Relaxed structures from a DFT study of Si on Ta's site in Ta3N5 (Cmcm)

They can include metastable forms and reference structures, such as a clean host or a free molecule. Learned potentials proposed many of the starting structures, and made any amorphous part.

A periodic cell (N50SiTa29, charge +1), relaxed in r2SCAN with forces of up to 0.39 eV/Å left:
80
Lattice="0 -10.2616 0 0 0 10.2984 -9.6807 -5.1308 0" pbc="T T T"
Ta -7.75 -11.663 0.642
Ta -3.889 -11.641 0.635
Ta -5.784 -6.517 0.638
Ta -1.919 -6.532 0.639
N -9.679 -12.291 0.738
Ta -9.675 -6.526 0.667
N -5.825 -12.258 0.765
N -7.735 -7.115 0.758
N -3.851 -7.125 0.766
N -1.947 -1.981 0.758
N -9.679 -14.931 1.188
N -7.717 -9.809 1.242
N -3.84 -9.794 1.241
N -5.835 -4.665 1.239
N -1.968 -4.675 1.24
N 0 -2.456 2.523
N -7.767 -12.653 2.592
Ta -7.7 -8.277 2.561
Ta -3.852 -8.259 2.592
Ta -0.008 -8.291 2.606
N -5.777 -7.601 2.57
N -1.914 -7.511 2.596
Ta -5.848 -3.131 2.597
Ta -1.995 -3.14 2.56
N -3.906 -2.464 2.573
N 0.001 -9.874 3.829
N -7.795 -9.788 3.942
N -3.844 -9.788 3.939
N -5.839 -4.656 3.94
N -1.877 -4.652 3.939
N -5.821 -12.232 4.411
N -7.71 -7.148 4.353
N -3.861 -7.101 4.408
Ta -9.674 -6.638 4.418
N -1.965 -2.013 4.357
Ta -3.867 -11.643 4.549
N -0.004 -7.246 4.535
Ta -7.73 -11.634 4.565
Ta -5.805 -6.506 4.559
Ta -1.948 -6.498 4.551
N -0.011 -10.031 5.278
Ta -7.725 -8.865 5.773
Ta -3.797 -8.894 5.776
Ta -5.882 -3.76 5.784
Ta -1.954 -3.734 5.772
N -7.789 -13.4 5.944
Si -0.004 -8.412 5.921
N -5.795 -8.304 5.927
N -3.877 -3.179 5.921
N -1.893 -8.266 5.951
N -9.674 -8.093 5.963
N -3.83 -10.753 6.382
N -7.753 -10.711 6.396
N -5.844 -5.622 6.388
N -1.937 -5.579 6.394
N -9.679 -12.994 7.622
N -5.805 -12.958 7.723
Ta -7.69 -12.268 7.729
Ta -3.868 -12.285 7.728
N -3.87 -7.824 7.739
Ta -5.796 -7.156 7.734
Ta -1.977 -7.133 7.724
N -7.721 -7.855 7.775
N -1.952 -2.707 7.764
Ta -9.675 -7.299 7.94
N -9.679 -5.65 8.974
N -7.714 -10.756 9.089
N -3.879 -10.763 9.09
N -5.805 -5.633 9.093
N -1.956 -5.62 9.09
N -7.761 -13.432 9.514
N -1.915 -8.298 9.517
Ta -0.002 -8.899 9.649
N -9.679 -8.368 9.567
N -5.773 -8.318 9.56
N -3.905 -3.186 9.55
Ta -7.665 -8.932 9.7
Ta -3.847 -8.913 9.696
Ta -5.835 -3.784 9.701
Ta -2.016 -3.797 9.707
